crystal & space group & case & functional & remark & result & observed \\
\hline
melilite-type strontium magnesium disilicate & - & - & DFT-HSE06 & - & computed energy gap 6.33 eV & optical gap 7.29 eV (powder, 10 K, host exciton peak in synchrotron VUV excitation spectrum) \\
CoAl$_6$Si$_2$ & P$\bar{6}$2m & - & DFT-r2SCAN & - & r2SCAN resistivity of a square wire of width 8 nm at room temperature, including any spin-orbit correction 17.6 uOhm cm; Drude relaxation time at room temperature (r2SCAN, with any spin-orbit correction) 15.7 fs; r2SCAN Ziman electron-phonon resistivity at 77 K, SOC-corrected where applicable 1.43 uOhm cm; ħω_p (r2SCAN, incl. any SOC correction) 5.13 eV; temperature coefficient of resistivity (TCR) due to electron-phonon scattering at room temperature 0.388 % per K; r2SCAN electrical resistivity anisotropy ratio (max/min, including any SOC correction) 2.80 & - \\
DyICl$_2$ & C2/m & - & DFT-HSE06 & 4f levels left out & computed min. direct gap 4.63 eV; computed SOC-corrected band gap 4.21 eV & - \\
LiCr(CO3)2 & R-3 & temperature: 300, grain: 20, mass of: Li, mass: 9.4 & Boltzmann equation in r2SCAN+U, with Li's mass set to 9.4 & without scattering by spins & κ$_{lat}$,b(300 K) from r²SCAN+U BTE calculations with the mass of one atomic species changed 11.70 W m-1 K-1; c-axis lattice thermal conductivity at room temperature from the Boltzmann transport equation in r2SCAN+U with the atomic mass of one element modified 3.95 W m-1 K-1; mean LTC at room temperature and 20 nm grain size from BTE calculations in r2SCAN with a Hubbard U correction after changing one element's atomic mass 4.50 W m-1 K-1 & - \\
MgVO$_3$ & Cmcm & - & DFT-r2SCAN & - & theoretical density 2.95 g/cm3; energy above the convex hull of competing phases -1 meV atom⁻¹; cohesion energy 5.80 eV/atom & - \\
BaSn$_3$ & P6$_3$/mmc & - & r2SCAN, from the optical spectrum & - & ħω_p (Drude) 5.23 eV & - \\
Nb$_2$Fe$_3$Ir & P6$_3$/mmc & - & DFT-r2SCAN & - & absorption length at 30.4 nm (TDDFT) 8.8 nm; absorption length at 58.4 nm (TDDFT) 7.7 nm; TDDFT reflectance at 30.4 nm 2.85 %; TDDFT reflectance at 58.4 nm 16.2 % & - \\
ordered CaGeAs$_{1.5}$P$_{0.5}$ (11$\bar{1}$) & C2 & - & DFT-r2SCAN & - & specific surface energy 0.56 J m-2 & - \\
In3GeO6 & Cmc21 & - & DFT-r2SCAN & - & unscreened plasma frequency ω$_p$ from the r²SCAN functional 3.09 eV; 300 K resistivity of 8-nm-wide square nanowires calculated with the r²SCAN functional 59.8 uOhm cm; phonon-limited electrical resistivity at 77 K from the Ziman formula 2.84 uOhm cm; Drude relaxation time at room temperature (r2SCAN) 16.3 fs; r2SCAN phonon-limited TCR at room temperature 0.440 % per K; maximum-to-minimum directional resistivity ratio from the r²SCAN functional 1.58 & - \\
RbNa$_2$ScCl$_6$ & C2 & - & r2SCAN+rVV10 & - & cell volume per atom 30.1 Å3/atom & - \\
CdSbSe2Cl & C2/m & - & G0W0@r2SCAN & - & G₀W₀ valence-band complexity factor 3.6; G0W0 hole effective mass along the lightest direction 0.50 m_0; G0W0 hole effective mass along the heaviest direction 6.54 m_0; assured hole complexity factor (G0W0) 2.1; assured G0W0 hole DOS effective mass 1.48 m_0 & - \\
AgIn$_3$As$_2$Se$_2$ & P$\bar{4}$m2 & - & DFT-r2SCAN & without scattering by electrons & κ$_{lat}$ along the a axis at room temperature from the phonon Boltzmann equation in r2SCAN 2.59 W m-1 K-1; κ$_L$ along b at room temperature (r2SCAN, phonon BTE) 2.59 W m-1 K-1; lattice thermal conductivity κ$_L$ in the c direction at room temperature from the phonon BTE with the r2SCAN functional 1.20 W m-1 K-1; isotopically pure average lattice thermal conductivity at room temperature (r2SCAN, BTE) 2.13 W m-1 K-1; largest eigenvalue of κ$_{lat}$ (r2SCAN, phonon BTE, T = 300 K) 2.59 W m-1 K-1 & - \\
Cu7Mn11O24 & P1 & - & r2SCAN+U & - & bulk elastic modulus 161 GPa & - \\
pentaniobium trisilicide & I4/mcm & - & DFT-r2SCAN & - & phonon-limited resistivity at room temperature along the most conductive direction (r2SCAN, with any spin-orbit correction) 24.04 uOhm cm & - \\
WRu$_3$ & P6$_3$/mmc & - & Eliashberg theory (on r2SCAN's linear response, with PBEsol's spin-orbit correction) & - & r2SCAN superconducting coherence length in the clean limit, including any spin-orbit correction 27 nm; λ × mean-squared phonon energy from r2SCAN (SOC correction included, if any) 336 meV²; logarithmic average phonon frequency ω$_{log}$ in r2SCAN, including any spin-orbit correction 17.7 meV & - \\
LiBi$_4$Nb$_3$O$_{14}$ & C2/c & - & DFT-HSE06 & - & computed energy gap 3.90 eV & band gap 3.0 eV (UV-visible spectra) \\